DFT results

| crystal | symmetry | system | theory | remark | result | experimental value |
|---|---|---|---|---|---|---|
| Sn2CGe | R3m | - | PET-MAD-S 1.6 (machine-learned potential) | - | formation energy 0.6 eV per atom | - |
| Ti2WCoSi4 | Pm | - | r2SCAN meta-GGA | - | calculated band gap 0.0 eV | - |
| SnGeSi2O8 | Imm2 | - | DFT (PBE) | - | hole mass (harmonic mean over directions) 1.346 m_e | - |
| BiSbSe2Br2 | P2_1/m | - | HSE06 hybrid DFT | - | calculated band gap 1.8 eV | - |
| Li2Pb2Mg2O5 | P-3m1 | - | DFT (PBE) | doubtful | hole mass (harmonic mean over directions) 0.819 m_e | - |
| SiZrO4 | P2_1/c | pressure: 3 GPa | r2SCAN meta-GGA | doubtful: it includes the strain energy of another functional's geometry | enthalpy relative to the P-4m2 structure -369.5 meV/atom | - |
| Ba4As2O | I4/mmm | in the Sr4As2O lattice | DFT (PBEsol) | - | mean distance to the nearest neighbour 2.713 Å; mean distance from the Ba site to its 2 nearest neighbours 2.675 Å | - |
| HfTiSn2O8 | P3m1 | +1.5% uniaxial strain along [0001] | MACE-MPA-0 (machine-learned potential) | - | volume 29 Å³ per atom | - |
| HfCoNiSi2 | I-4m2 | +1.2% biaxial strain in the (001) plane | PET-OMat-S (machine-learned potential) | - | energy relative to the unstrained cell 2.594 meV/atom; mean in-plane stress, positive in tension 2.451 GPa | - |
| Cu3Au-type Ni3Pt | - | - | vdW-DF-C09 | - | calculated band gap 0.0 eV | - |
| Ba2ZrPbO6 | P4/mmm | +2% uniaxial deformation along [110] | DFT (PBEsol) | - | energy relative to the unstrained cell 3.549 meV/atom; uniaxial stress, positive in tension 3.906 GPa | - |
| ordered In0.25Al0.75As | P-43m | +2.25% uniaxial deformation along [001] | DFT (PBEsol) | - | mean electron effective mass 0.08 electron masses | - |
| NbO2 | I41/amd | +1% uniaxial strain along [110], other dimensions held | DFT (PBEsol) | - | density of states within about 0.2 eV of the Fermi level 0.256 states/eV per atom; energy relative to the unstrained cell 1.403 meV/atom; uniaxial stress, positive in tension 4.305 GPa | - |
| In6Se5S | - | 2D form, strained +2.4% along both in-plane axes | DFT (PBEsol) | - | ionization potential 6.0 eV | - |
| Tl2MnGeTe4 | I-42m | - | RPBE | - | net magnetic moment 0.0 μB per atom | - |
| ordered In0.75Ga0.25Se | - | 2D form | revPBE+D3 | - | calculated smallest direct gap 1.905 eV | - |
| Ag2MnO2F | P-3m1 | - | PBE+U | - | lattice constant a 3.105 Å; lattice constant c 18.54 Å | - |
| stannite Cu2HgSiTe4 | - | +1.5% uniaxial deformation along [110] | DFT (PBE) | - | volume 29 Å³ per atom | - |
| Ni3Sn3Sb | Cm | - | PET-OMat-S (machine-learned potential) | - | lowest optical phonon at the zone centre (negative if imaginary) 91.37 cm⁻¹ | - |
| CsCoF3 | C2 | - | PBE+U | - | net magnetic moment 0.6 μB per atom | - |
| CoSn | Pm-3m | - | SevenNet-l3i5 (machine-learned potential) | - | bulk modulus 155 GPa | - |
| BiSbSe2Te | R3m | - | PBE+D3(BJ) | - | density 7.094 g/cm³; mean distance to the nearest neighbour 2.939 Å; lattice constant a 4.163 Å; lattice constant c 28.83 Å; mean distance from the Bi site to its 6 nearest neighbours 3.054 Å | a = 4.16, c = 29.41 Å (powder XRD of crushed crystals) |
| half-Heusler ZrCoSb | - | in the ZrCoBi lattice | HSE06 hybrid DFT | - | calculated band gap 1.5 eV | - |
| GeBiSb3S7 | P3m1 | - | DFT (PBE) | - | calculated band gap 0.4 eV | - |